Calculated properties

| Crystal | Space group | observed | Functional | Cell volume per atom [Å³/atom] |
|---|---|---|---|---|
| orthorhombic Sb$_{2}$Te$_{3}$ (diantimony tritelluride) | Pnma | Sb2Te3 (R-3m): volume = 31.97 Å³/atom (302 K, diffraction) | r²SCAN+D4 | 34 |